Computed values

When NdCrO3 (Pnma) is measured, the volume is 11.33 Å³/atom (diffraction). DFT (r2SCAN) predicts that perovskite neodymium chromite has an atomic volume of 11.5 Å³ per atom.
DFT (r2SCAN) gives VMn (space group Pm-3m) an elastic shear modulus of 83 GPa and a Young's modulus (Y) of 189 GPa.
DFT (r2SCAN) predicts that orthorhombic Cr4O (space group C222) has a site magnetic moment (max.) of 2.69 Bohr magnetons, a J_s of 0.00 T and a Fermi-level spin polarization magnitude of 0.0 %.
DFT (r2SCAN) gives Mn6NiZnSn (space group P3m1) an E_f of -0.09 eV per atom.
In the lab, LaAlO3 (perovskite, R-3c) shows a formation enthalpy of -1801.6 kJ/mol (298 K). DFT (r2SCAN) gives cubic LaAlO3 (space group Pm-3m) an E_f of -3.62 eV per atom.
hybrid DFT (HSE06) predicts that trigonal BaCaSiO4 (space group P3m1) has a calculated VBM–CBM gap of 6.01 eV.
hybrid DFT (HSE06) gives trigonal Ag6Mo2O7ClF3 (space group P3m1) a calculated VBM–CBM gap of 3.14 eV.
r2SCAN+U gives rhombohedral Cr3WO6 (space group R-3) a total magnetic moment per atom of 0.00 μB/atom.
DFT (PBE) gives tetragonal LaMn2Si2 (space group I4/mmm) a ρ of 5.92 g/cm³, an energy relative to the most stable decomposition products of -18 meV atom⁻¹, a cohesive energy (E_coh) of 4.76 eV per atom and a DOS at the Fermi level of 0.66 per eV per atom.
DFT (PBEsol) gives cubic MnBe (space group Pm-3m) (compare: mixture) a PBEsol equilibrium volume of 9.60 Å³ per atom, a formation energy calculated with the PBEsol functional of -0.029 eV per atom and a largest magnetic moment on any atom in GGA-PBEsol of 2.25 Bohr magnetons.
DFT (PBE) gives tetragonal MnNi5Sb2 (space group P4/nmm) an atomic volume of 13.9 Å³ per atom.
Experimentally, KCoF3 (Pm-3m) has an ordered moment of 3.3 μB (perovskite, for Co). DFT (r2SCAN) predicts that cubic potassium cobalt fluoride has a site magnetic moment (max.) of 2.58 Bohr magnetons and a J_s of 0.00 T.